Crystal & Space group & System & Functional & Remark & Result & measured \\
\hline
trigonal Ga3B3N5As & P3m1 & -2.4% biaxial strain in (0001), no Poisson relaxation & PBE+D3(BJ) & doubtful & density of states within about 0.4 eV of the Fermi energy 0.116 states/eV per atom & - \\
AlB2Sb3 & P-6m2 & - & DFT-LDA & - & density of states within about 0.4 eV of the Fermi energy 0.335 states/eV per atom & - \\
orthorhombic FeNi & Fmmm & - & GGA-PBEsol & - & density of states within about 0.4 eV of the Fermi energy 1.002 states/eV per atom; spin polarization ratio near the Fermi energy -31.68 %; largest on-site spin moment 2.587 μB; energy relative to the Pmmn ordering -14.81 meV per atom & FeNi (alloy, Fm-3m): ordered moment = 2.6 μB (for Fe, neutron diffuse scattering) \\
monoclinic TiZr2N3 & P2/m & - & PW91 & - & density of states within about 0.4 eV of the Fermi energy 0.386 states/eV per atom & - \\
cubic FeCo & Fd-3m & - & GGA-PBE & doubtful & density of states within about 0.4 eV of the Fermi energy 1.368 states/eV per atom & - \\
hexagonal SnGaIn2Ti12 & P-6m2 & - & LDA (VWN) & - & density of states within about 0.4 eV of the Fermi energy 1.170 states/eV per atom & - \\
orthorhombic TiTaHf2O8 & Pmm2 & - & DFT-LDA & doubtful & density of states within about 0.4 eV of the Fermi energy 0.308 states/eV per atom; spin polarization ratio near the Fermi energy 48.95 % & - \\
In5GaPBi5 & Pmm2 & - & PBE+D3 & doubtful: the average over energy may be far from the value at the Fermi level itself, and can even change the other way & density of states within about 0.4 eV of the Fermi energy 0.314 states/eV per atom & - \\
monoclinic Ni5CoIr2Si8 & Pm & - & vdW-DF-cx & - & density of states within about 0.4 eV of the Fermi energy 0.323 states/eV per atom & - \\
hexagonal Fe4MnV & P-6m2 & - & GGA-PBEsol & doubtful: the average over energy may be far from the value at the Fermi level itself, and can even change the other way & density of states within about 0.4 eV of the Fermi energy 1.394 states/eV per atom & - \\
hexagonal W3NbS8 & P-6m2 & -3% (0001) biaxial strain & GFN1-xTB (tight binding) & - & density of states within about 0.4 eV of the Fermi energy 0.266 states/eV per atom; energy relative to the unstrained structure 21.33 meV per atom; ⟨σ_∥⟩ (tension positive) -7.199 GPa & - \\
orthorhombic iron carbide (Fe3C) & Pnma & -1.6% (001) biaxial strain & revPBE & - & density of states within about 0.4 eV of the Fermi energy 0.822 states/eV per atom; spin polarization ratio near the Fermi energy -14.26 %; largest on-site spin moment 1.922 μB & - \\
hexagonal Ti5Ge3 & P63/mcm & - & r²SCAN & - & density of states within about 0.4 eV of the Fermi energy 0.644 states/eV per atom & - \\
orthorhombic Cu2FeMo & Pmmm & - & rSCAN & - & density of states within about 0.4 eV of the Fermi energy 0.734 states/eV per atom; largest on-site spin moment 2.575 μB & - \\
cubic tin(IV) selenide (SnSe2) & Fd-3m & lattice parameters set to SnS2 values & GGA-PBEsol & - & density of states within about 0.4 eV of the Fermi energy 0.309 states/eV per atom & - \\
ZrNbCN & P4mm & - & PW91 & - & density of states within about 0.4 eV of the Fermi energy 0.386 states/eV per atom & - \\
orthorhombic Ni5Co5HfCa & Cmm2 & - & SCAN & - & density of states within about 0.4 eV of the Fermi energy 0.887 states/eV per atom; spin polarization ratio near the Fermi energy -60.55 %; largest on-site spin moment 1.736 μB & - \\
monoclinic SnPbLa2S6 & P21/c & under uniaxial strain of -2.4% in the [100] direction & RPBE & - & density of states within about 0.4 eV of the Fermi energy 0.206 states/eV per atom & - \\
YZr2Ni3Al3 & Cm & - & DFT-LDA & - & density of states within about 0.4 eV of the Fermi energy 0.594 states/eV per atom & - \\
cubic copper peroxide (CuO2) & Fd-3m & - & r2SCAN+D3(BJ) & - & density of states within about 0.4 eV of the Fermi energy 0.628 states/eV per atom; spin polarization ratio near the Fermi energy 73.10 %; largest on-site spin moment 0.347 μB & - \\
cubic Fe8NiCo3 & Pm-3m & - & revPBE & - & density of states within about 0.4 eV of the Fermi energy 0.814 states/eV per atom; spin polarization ratio near the Fermi energy -60.52 %; largest on-site spin moment 2.730 μB & - \\
trigonal In3Cu2Au & P-3m1 & - & GGA-PBE & - & density of states within about 0.4 eV of the Fermi energy 0.432 states/eV per atom & - \\
tetragonal Ta3SbSe10 & P4mm & - & r2SCAN+rVV10 & - & density of states within about 0.4 eV of the Fermi energy 0.315 states/eV per atom & - \\
trigonal Zn5MnO6 & P3m1 & +3% strain along the [11-20] axis, no transverse cell relaxation & GGA-PBE & - & density of states within about 0.4 eV of the Fermi energy 0.057 states/eV per atom; spin polarization ratio near the Fermi energy 65.42 %; largest on-site spin moment 4.331 μB; energy relative to the unstrained structure 5.930 meV per atom; longitudinal stress in uniaxial tension (+) or compression (−) 5.149 GPa & - \\